First-principles data

Task: estimate the DFT (PBE) result for Sr₂ZnMoO₆ [Fm3̄m] (at 4.5 GPa).
Answer: V/N 12.5 Å^3/atom
When Sr2ZnMoO6 (I4/m) at ambient pressure is measured, the volume is 12.46 Å³/atom (diffraction).

Task: estimate the DFT (PBEsol) result for L12 NiAu₃ (-1.5% uniaxial strain along [110]).
Answer: V/N 15.6 Å^3/atom

Task: estimate the DFT-LDA result for ScAlO3 [C2/m].
Answer: V/N 10.1 Å^3/atom
As measured, ScAlO3 (Pnma) has a volume of 9.30 Å³/atom (283 K, diffraction).

Q: What does PW91 give for zinc-blende gallium mononitride [F4̄3m] (-1.2% biaxial strain in the (110) plane)?
A: The V/N is 11.9 Å^3/atom.
Measurements on unstrained GaN (P63mc) find a volume of 11.52 Å³/atom (diffraction).

Q: What does DFT (PBE) give for InAl₂BN₄ [Pm]?
A: The V/N is 10.7 Å^3/atom.

Task: estimate the r2SCAN meta-GGA result for TaNO [C2/m].
Answer: V/N 13.5 Å^3/atom
When it is measured, the volume is 13.51 Å³/atom (diffraction).

Q: What does r2SCAN meta-GGA give for SnGeO4 [Cmmm]?
A: The V/N is 10.7 Å^3/atom.

Task: estimate the PET-MAD-S 1.6 (machine-learned potential) result for Sn₆GeSi₉ [R3m] (-1% uniaxial strain along [11-20]).
Answer: V/N 25.4 Å^3/atom